Simulation summary

Zn substituting for In (site 4 of 6) in In3GaSe2S2 (P3m1) (1 in 18) was studied in MACE-MPA-0+D3(BJ) (machine-learned potential), where its ΔE$_{sub}$ equals 0.4 eV. Mg$_{2}$Zn$_{4}$S$_{3}$Se$_{3}$ (Cm) was studied in rev-vdW-DF2, where its computed largest gap near E$_{F}$ equals 1.678 eV and its computed E$_{gap}$ (HOMO-LUMO) equals 1.678 eV. Neutral V$_{Zr}$ in vacancy-ordered double perovskite Rb$_{2}$ZrCl$_{6}$ (Fm$\bar{3}$m) (36-atom cell) was studied in mBEEF, where its net μ$_{spin}$ per cell equals 4.001 Bohr magnetons and its maximum local spin moment equals 0.495 Bohr magnetons. Within HSE06, Na$_{Li}$ in LiCl$_{2}$ (P$\bar{1}$) (1 in 8) (remark: doubtful: it includes the strain energy of another functional's geometry) is found to have a ΔE$_{sub}$ of 0.0 eV. Within HSE06, Ca substituting for Sr (3-fold site) in Sr5Pt2Sn (I4/mcm) (10% Ca) is found to have a near-Fermi-level density of states (DOS, window half-width ≈ 0.4 eV) of 0.459 states/eV per atom. RhPd$_{4}$Pt$_{4}$ (Cm) was studied in PET-OMat-S (machine-learned potential), where its isotropic shear modulus μ (Hill approximation) equals 53.97 GPa, its Young's modulus (Voigt–Reuss–Hill average) equals 148.7 GPa, its Γ-point frequency of the computational cell's topmost phonon branch equals 191.7 cm-1, its excess enthalpy over a mechanical mixture of I4/mmm RhPt$_{8}$ and I4/mmm RhPd$_{8}$ equals -27.69 meV/atom, its Voigt-Reuss-Hill Poisson ratio ν$_{VRH}$ equals 0.377 and its longitudinal sound velocity v$_{l}$ (polycrystalline) equals 4.160 km/s. Within MACE-MPA-0 (machine-learned potential), the (100) face of LaRhNiAl$_{2}$ (P4/nmm) (4.3 Å film) is found to have an E$_{surf}$ of 1.1 J m-2. A sheet of Hf2Zr3Se10 (C2/m) (1 layer) was studied in r²SCAN+D3(BJ)-ATM, where its ionization potential (IP) equals 5.9 eV. Within HSE06, the (110) face of Y$_{2}$NiZn (P4/mmm) (4.8 Å film) (remark: doubtful: it includes the strain energy of another functional's geometry) is found to have an E$_{surf}$ of 1.1 J m-2. Neutral V$_{C}$ (next to 4 Hf and 2 Zr) in ordered Hf$_{0.75}$Zr$_{0.25}$C (Pm$\bar{3}$m) (32-atom cell, from the pure elements) was studied in PBEsol, where its formation energy equals 1.3 eV. Sr$_{4}$MgLa (Amm2) was studied in SevenNet-l3i5 (machine-learned potential), where its atomic volume equals 45 A^3/atom. Within PBEsol+DMFT, neutral Co$_{Al}$ (next to 6 Al, 4 Co, 2 Ni and 2 Rh) in RhCo$_{2}$Ni$_{3}$Al$_{6}$ (Amm2) (24-atom cell) is found to have a largest screened d-shell local moment in the paramagnetic phase of 1.701 Bohr magnetons and a max. instantaneous d moment of 1.911 Bohr magnetons. Within SCAN+rVV10, ordered Hf$_{0.5}$Zr$_{0.5}$TiAs (Cmcm) is found to have a near-Fermi-level density of states (DOS, window half-width ≈ 0.4 eV) of 0.530 states/eV per atom and an excess enthalpy over a mechanical mixture of I4/mmm ZrTiAs and I4/mmm HfTiAs of 1.874 meV/atom. Within PBEsol, the (100) face of TiIr$_{2}$ (Cmmm) (7.7 Å film) is found to have a near-Fermi-level density of states (DOS, window half-width ≈ 0.2 eV) of 0.884 states/eV per atom. Sr$_{2}$CuFeO$_{3}$S (P4/nmm) was studied in HSE06, where its maximum local spin moment equals 4.025 Bohr magnetons. In experiments on it, the ordered moment is 3.42 μB (for Fe, 1.5 K, neutron powder diffraction). Within mBEEF, TiRh6Al5 (Cmmm) (remark: doubtful: it includes the strain energy of another functional's geometry) is found to have a formation energy per atom of -1.2 eV per atom.